compound  space group  experimental value  theory  result
Tl<sub>2</sub>Te<sub>3</sub>  #9  -  r²SCAN0  a-axis lattice constant 12.139 Å; unit-cell parameter b 6.893 Å; c 10.620 Å; unit cell parameter beta 123.20 °
NdAlGe  #109  a = 4.231, c = 14.636 Å (tetragonal LaPtSi type, 173 K, single crystal x-ray diffraction)  HSE06+D3  a-axis lattice constant 4.182 Å; c 14.481 Å